Simulation summary

Experimentally, unstrained HgSe (F-43m) has a C44 of 22.7 GPa (ultrasonic wave velocities). When HgSe (mercuric selenide) in F$\bar{4}$3m (at the lattice parameters of HgS) is calculated with LDA, the elastic constant C$_{44}$ is -0.14 GPa.
When GaB2N2P in P3m1 is calculated with PET-OMAD-S (machine-learned potential), the elastic constant C$_{44}$ is 124.8 GPa, the VRH Poisson's ratio is 0.268, the H$_V$ (empirical estimate) is 16.79 GPa, the polycrystalline longitudinal elastic wave velocity v$_l$ is 9.036 km s⁻¹, the polycrystalline shear wave velocity is 5.085 km s⁻¹ and the Θ$_D$ (elastic) is 790.5 K.
We ran MACE-MPA-0 (machine-learned potential) on Ga$_2$AlP$_2$As in I$\bar{4}$m2 (at the lattice parameters of In$_2$AlP$_2$As) and found that its elastic constant C$_{44}$ is 40.35 GPa.
We ran PBEsol on ordered Si$_{0.5}$Sn$_{0.5}$ in P6$_3$mc and found that its elastic constant C$_{44}$ is 30.58 GPa, its VRH Poisson's ratio is 0.242, its H$_V$ (empirical estimate) is 5.801 GPa, its polycrystalline longitudinal elastic wave velocity v$_l$ is 4.993 km s⁻¹, its polycrystalline shear wave velocity is 2.912 km s⁻¹ and its Θ$_D$ (elastic) is 320.9 K.
We ran LDA on TaAs in I41md and found that its elastic constant C$_{44}$ is 95.12 GPa.
We ran SevenNet-0 (machine-learned potential) on HfSi$_3$C$_4$ in P3m1 and found that its elastic constant C$_{44}$ is 35.52 GPa.
When ScGaMgO$_4$ in R3m is calculated with SevenNet-l3i5+D3(BJ) (machine-learned potential), the elastic constant C$_{44}$ is 69.57 GPa, the VRH Poisson's ratio is 0.323, the polycrystalline longitudinal elastic wave velocity v$_l$ is 7.529 km s⁻¹, the polycrystalline shear wave velocity is 3.851 km s⁻¹ and the Θ$_D$ (elastic) is 571.3 K.
We ran PET-MAD-S 1.6 (machine-learned potential) on PbSi$_4$C$_5$ in I$\bar{4}$ and found that its elastic constant C$_{44}$ is 191.3 GPa, its VRH Poisson's ratio is 0.200, its polycrystalline longitudinal elastic wave velocity v$_l$ is 8.529 km s⁻¹, its polycrystalline shear wave velocity is 5.224 km s⁻¹ and its Θ$_D$ (elastic) is 757.2 K.